{"compound": "Bi4SiTe5", "space_group": "I4/m", "method": "r2SCAN meta-GGA", "solar absorptance α_s (flat surface) [%]": 15, "−Re(ε)/Im(ε) at a wavelength of 633 nm": 1.30, "reflectance R at λ = 633 nm [%]": 78, "luminous transmittance in daylight (10 nm film) [%]": 23, "reflectance contrast between polarisations at 633 nm [points]": 5}
{"compound": "KTeF5", "space_group": "#8", "method": "r²SCAN+rVV10", "cell volume per atom [A^3/atom]": 16, "lab value": "KTeF5 (Pbcm): volume 17.39 Å³/atom (diffraction)"}
{"compound": "AgTaO3 (silver tantalum oxide)", "space_group": "#167", "system": "temperature: 300", "method": "Boltzmann equation in PET-MAD, on a structure that the potential relaxed and DFT didn't", "MLIP-BTE ⟨κ_lat⟩ at 300 K [W/mK]": 6.07, "maximum directional lattice thermal conductivity κ_lat at T = 300 K (BTE with MLIP force constants) [W/mK]": 6.40, "lowest principal lattice thermal conductivity (LTC) at 300 K from a phonon BTE calculation with a machine learning potential (MLP) [W/mK]": 5.90, "κ_L,max/κ_L,min at 300 K (MLIP, BTE)": 1.08, "orientation-averaged phonon thermal conductivity at 300 K excluding phonon-isotope scattering (BTE with MLIP force constants) [W/mK]": 6.08, "phonon ⟨Γ/ω⟩ at 300 K (MLIP, BTE) [%]": 3.6}
{"compound": "vacancy-ordered double perovskite Rb2PdBr6", "method": "self-consistent phonons (a learned potential corrected by r²SCAN+rVV10, on DFT's structure as the potential relaxed it when warm)", "anharmonicity score σ^A at 300 K from SCPH using an r2SCAN+rVV10-corrected MLIP": 0.25}
{"compound": "Ge5Te3Br4", "space_group": "Imm2", "method": "HSE06 hybrid DFT", "computed bandgap [eV]": 1.4}
{"compound": "Ba2NbO4 (barium niobium oxide)", "space_group": "#139", "system": "wavelength: 633, thickness: 10", "method": "DFT (PBEsol)", "smallest eigenvalue of the plasma frequency tensor [eV]": 2.50, "photon-energy span of the optically clear window above the lowest-lying plasmon mode [eV]": 2.11, "reflectance R at λ = 633 nm [%]": 5, "−Re(ε)/Im(ε) at a wavelength of 633 nm": 0.00, "lightness L*": 33, "red–green coordinate a*": -5}
{"compound": "CsZnScS3 (cesium zinc scandium sulfide)", "space_group": "#63", "method": "r²SCAN+rVV10", "cell volume per atom [A^3/atom]": 25}
{"compound": "AgAl2PSe2", "space_group": "#119", "method": "HSE06 hybrid DFT", "computed bandgap [eV]": 2.2}